First-principles data

When BiSbSe2Te (space group R3m) is calculated with GGA-PBEsol, the computed smallest direct gap is 0.298 eV. Experiment gives BiSbSe2Te (alloy, R-3m) a band gap of 0.26 eV (5 K, onset of infrared transmittance).

We ran GW (G₀W₀@PBE) on Ge2ZrSnO6 (space group R3m, no. 160) and found that its computed smallest direct gap is 4.500 eV.

When aluminum thiophosphate (space group P-42c, no. 112) is calculated with GW (G₀W₀@PBE), the computed smallest direct gap is 4.455 eV.

We ran WC on cubic lithium sulfide (+1% (001) biaxial strain) and found that its computed smallest direct gap is 3.972 eV.

We ran GGA-PBE on MgZn4O5 (space group P6_3mc, no. 186) and found that its computed smallest direct gap is 1.060 eV. Measurements on Mg0.2Zn0.8O (wurtzite, P63mc) find a band gap of 3.58 eV (film, 300 K, UV-Vis transmittance and reflectance).

We ran B3LYP on Ba2ZrTiO6 (space group Fm-3m) and found that its computed smallest direct gap is 4.235 eV.

We ran GFN1-xTB (tight binding) on NbMo2ReS8 (space group Imm2, no. 44) (+1.5% (010) biaxial strain) and found that its computed smallest direct gap is 0.911 eV.

When SnHfSiO6 (space group P2) (+2% biaxial strain in the (001) plane) is calculated with HSE06@PBE, the computed smallest direct gap is 4.968 eV.